{"compound": "AlBN2", "space_group": "Pmn21", "method": "PBEsol", "theoretical E_g^dir [eV]": 4.441}
{"compound": "Zn₂HgCd₅Se₈", "space_group": "No. 156", "method": "HSE06", "theoretical E_g^dir [eV]": 1.133}
{"compound": "aluminum niobate", "space_group": "No. 65", "system": "[100] axis strained uniaxially by -1.5%", "method": "PBEsol", "theoretical E_g^dir [eV]": 1.477}
{"compound": "Ag₂Y₂Sr₃O₅Se₂", "space_group": "No. 139", "method": "LDA", "theoretical E_g^dir [eV]": 0.934}
{"compound": "chalcopyrite CuBSe₂", "system": "[110] axis strained uniaxially by +3%", "method": "PBEsol", "theoretical E_g^dir [eV]": 1.191}
{"compound": "CaSr₃Cl₈", "space_group": "No. 139", "method": "HSE06", "theoretical E_g^dir [eV]": 6.471}
{"compound": "cesium silver bismuth bromide double perovskite", "system": "at 2 GPa", "observed": "Cs2AgBiBr6 (Fm-3m): smallest direct gap 2.5 eV (film, optical absorption)", "method": "HSE06", "theoretical E_g^dir [eV]": 3.243}
{"compound": "M'-type yttrium tantalate", "system": "under biaxial strain of +2% in the (100) plane", "observed": "unstrained YTaO4 (C2/c): band gap 5.0 eV (transmittance)", "method": "CAM-B3LYP", "theoretical E_g^dir [eV]": 9.232}
{"compound": "InBiO3", "space_group": "R-3", "method": "HSE06", "theoretical E_g^dir [eV]": 2.845}
{"compound": "MgZnO2", "space_group": "Pmc21", "observed": "MgZnO2 (alloy, P63mc): band gap 4.5 eV (film)", "method": "r2SCAN+D3(BJ)-ATM", "theoretical E_g^dir [eV]": 2.686}
{"compound": "Zr₂PbBa₃O₉", "space_group": "No. 164", "method": "revPBE0", "theoretical E_g^dir [eV]": 5.617}
{"compound": "Bi₄Sr₃BaCs₄", "space_group": "No. 121", "system": "+1.6% biaxial strain parallel to (001), zero out-of-plane strain", "method": "HSE06", "theoretical E_g^dir [eV]": 1.175, "elastic strain energy [meV/atom]": 2.385, "mean in-plane stress (negative in compression) [GPa]": 0.443}
{"compound": "CsRb5Au2Br4", "space_group": "C2/m", "system": "-1% biaxial strain in the (001) plane", "method": "r2SCAN+D4", "theoretical E_g^dir [eV]": 3.532}
{"compound": "ZnAl4Sb4S", "space_group": "R3m", "method": "HISS", "theoretical E_g^dir [eV]": 1.378}
{"compound": "AgGa4AlTe8", "space_group": "P-42m", "method": "PBEsol", "theoretical E_g^dir [eV]": 0.310}
{"compound": "indium selenoiodide", "space_group": "No. 12", "method": "MS2", "theoretical E_g^dir [eV]": 1.707}
{"compound": "Pb₅GeTe₆", "space_group": "No. 12", "method": "HSE06", "theoretical E_g^dir [eV]": 1.118}
{"compound": "sphalerite-type cadmium selenide", "system": "under biaxial strain of -1.2% in the (110) plane", "observed": "unstrained CdSe (sphalerite, F-43m): band gap 1.7 eV (300 K, direct)", "method": "HSEsol", "theoretical E_g^dir [eV]": 1.328}
{"compound": "ZnBeSe₂", "space_group": "No. 156", "method": "HSE06", "theoretical E_g^dir [eV]": 3.377}
{"compound": "3R-indium monoselenide", "observed": "smallest direct gap 1.35 eV (rhombohedral)", "method": "SOGGA11-X", "theoretical E_g^dir [eV]": 2.541}
{"compound": "Ga2PAs", "space_group": "P3m1", "system": "+1% biaxial strain in the (0001) plane, other dimensions held", "observed": "GaP0.5As0.5 (alloy, F-43m): smallest direct gap 2.04 eV (polycrystal, 1e+17 carriers per cm³, 300 K, electroreflectance)", "method": "r2SCAN", "theoretical E_g^dir [eV]": 1.137}
{"compound": "Ti₂ZrHfS₈", "space_group": "No. 156", "system": "[112̄0] axis strained uniaxially by -3%", "method": "HSE06+D3(BJ)", "theoretical E_g^dir [eV]": 1.086}
{"compound": "Zr2CN4", "space_group": "P-3m1", "method": "LDA", "theoretical E_g^dir [eV]": 2.261}
{"compound": "Ca₃S₂Se", "space_group": "No. 164", "system": "under biaxial strain of -3.6% in the (101̄0) plane", "method": "r2SCANh", "theoretical E_g^dir [eV]": 3.709}